Simulation summary

formula	space group	case	lab value	theory	remark	result
HfSnPtSe6	R3	at 2 GPa	-	rev-vdW-DF2	doubtful: the gap is so narrow that the bands may be crossed or inverted	calculated energy band gap 0.14 eV
Ruddlesden–Popper Sr3V2O7	I4/mmm	+1.2% uniaxial strain along [100]	-	GGA-PBEsol	-	DOS near EF (about ±0.4 eV) 0.307 states/eV per atom; spin polarization around the Fermi energy 2.35 %; largest atomic spin magnetic moment 0.052 Bohr magnetons
PtNi3S6	R-3	R-3 configuration, 12% heteroatomic pairs	-	SOGGA	doubtful: it includes the strain energy of another functional's geometry	energy per atom referenced to the R3 atomic arrangement 9.183 meV per atom
NaLa2TlSe4	P2/m	-	-	HSE	-	calculated direct band gap 2.432 eV; orientationally averaged effective hole mass (harmonic average) 0.328 mₑ
Mg5Zn	Amm2	+3% equibiaxial strain in (100)	-	HSE	-	DOS near EF (about ±0.2 eV) 0.327 states/eV per atom; strain-induced change in total energy 9.758 meV per atom; mean in-plane stress σ∥ (positive = tensile) 2.270 GPa
SeOH2	Pca21	P = 6 GPa	-	MS2	-	calculated direct band gap 2.375 eV
chalcopyrite AgGaSe2	I-42d	-	band gap = 1.83 eV	rMGGAC	doubtful: the run may have ended in a false, metastable or unconverged electronic or spin state	calculated direct band gap 1.768 eV
chalcopyrite MgSiAs2	I-42d	-4.5% biaxial strain in the (100) plane, other dimensions held	unstrained MgSiAs2 (I-42d): optical gap = 1.83 eV (at an unstated temperature)	HSE	-	calculated energy band gap 1.53 eV
In3Al2Sb3As2	Cm	-2% biaxial strain in the (001) plane	-	GGA-PBEsol	doubtful: the gap is so narrow that the bands may be crossed or inverted	calculated direct band gap 0.103 eV
Fe7Ni	Pmmm	-	-	HSE	-	net magnetic moment μ 2.68 μB/atom
HgCu3S3Te	P3m1	-	-	HSE	-	DOS near EF (about ±0.2 eV) 0.436 states/eV per atom
Ag2BiGaSe4	C2/m	-	-	r²SCAN	-	crystallographic density Dx 7.477 g/cm³; average nearest-neighbor distance 2.754 Å; unit-cell edge length a 13.34 Å; cell length b 3.955 Å; c lattice constant 6.946 Å; lattice angle β of the conventional cell 100.8 °
Mg2Mn2S3Se	Cm	uniaxially strained by +1% along [001]	-	r²SCAN	-	orientationally averaged effective hole mass (harmonic average) 0.977 mₑ; largest atomic spin magnetic moment 4.356 Bohr magnetons; strain-induced change in total energy 0.447 meV per atom; σ (uniaxial, tension positive) 0.636 GPa
CoPd2	Cmcm	AFM ↑↑↓↓	-	OFR2	-	net magnetic moment μ 0.00 μB/atom
Cu2Tl2SiGeSe8	C2	-	-	SevenNet-0+D3(BJ) (machine-learned potential)	-	E_f -0.25 eV per atom
B4As3P	P-43m	-	-	B1WC	-	calculated direct band gap 2.018 eV
CaCePd2As2	Pmma	-	-	PET-OMat-S (machine-learned potential)	-	arithmetic mean of the Voigt and Reuss shear moduli 30.95 GPa; aggregate Young's modulus Y (VRH) 82.15 GPa; Poisson's ratio νH in the Hill approximation 0.327; longitudinal wave velocity of the polycrystalline aggregate 4.135 km/s; polycrystalline transverse sound velocity 2.095 km/s; Debye characteristic temperature from elastic data 252.2 K
Ge9Si7	P3m1	-	-	GGA-PBEsol	-	cell volume per atom 21.4 Å3/atom
Ga2Al2As3Sb	P3m1	-	-	r²SCAN	-	electron effective mass m* 0.09 mₑ
Na2FeH4	Fmmm	moments aligned in the same direction	-	DFT-LDA	-	DOS near EF (about ±0.4 eV) 0.409 states/eV per atom; spin polarization around the Fermi energy -63.58 %; largest atomic spin magnetic moment 0.902 Bohr magnetons
Co2Fe3Ni2	R3m	-	-	GGA-PBEsol	-	E_f 0.05 eV per atom
Ga2SiSe	I-42d	applied [100]–[001] shear of +4.5%	-	HSE	-	calculated direct band gap 1.742 eV; median optical transition energy 4.592 eV; strain-induced change in total energy 7.113 meV per atom; shear stress component 2.131 GPa
Zr2Ru6C	Fm-3m	-	-	PET-MAD-S 1.6 (machine-learned potential)	-	bulk modulus K 225 GPa
TiAlCo2	P4/mmm	-	TiAlCo2 (Fm-3m): ordered moment = 0.35 μB (for Co)	mBEEF	-	DOS near EF (about ±0.2 eV) 0.309 states/eV per atom; average band velocity magnitude at EF 4.488 10⁵ m/s; spin polarization around the Fermi energy 92.57 %; largest atomic spin magnetic moment 0.892 Bohr magnetons
Zr2HfS2Se4	P3m1	-0.75% biaxial strain in the (0001) plane	-	HLE17	-	calculated energy band gap 0.58 eV
SiTe2	P21/c	-	-	r²SCAN	-	calculated energy band gap 1.21 eV
NiGeO3	R32	R32 configuration, 75% heteroatomic pairs	-	r²SCAN+rVV10	doubtful: it includes the strain energy of another functional's geometry	relative energy taking the R-3 atomic ordering with 25% unlike-species pairs as zero 34.44 meV per atom
TlYbF3	Pm-3m	-	-	GGA-PBEsol	4f levels left out	calculated direct band gap 4.224 eV
Na3AlF6	I4/mmm	P = 20 GPa	Na3AlF6 (P21/c) at ambient pressure: volume = 11.79 Å³/atom (295 K, diffraction)	HSE	-	cell volume per atom 11.2 Å3/atom
Mg3La3Pt2Pd	P-62m	-	-	vdW-DF2	-	calculated energy band gap 0.00 eV
MnReB8	P2/m	at the lattice parameters of MnFeB8	-	r²SCAN	-	average nearest-neighbor distance 1.748 Å; average Re-site bond length (12 nearest neighbors) 2.187 Å
CoPt3Al12	P4/mmm	(001) in-plane biaxial strain of -2.25%, no out-of-plane cell relaxation	-	MS1	doubtful	strain-induced change in total energy 16.40 meV per atom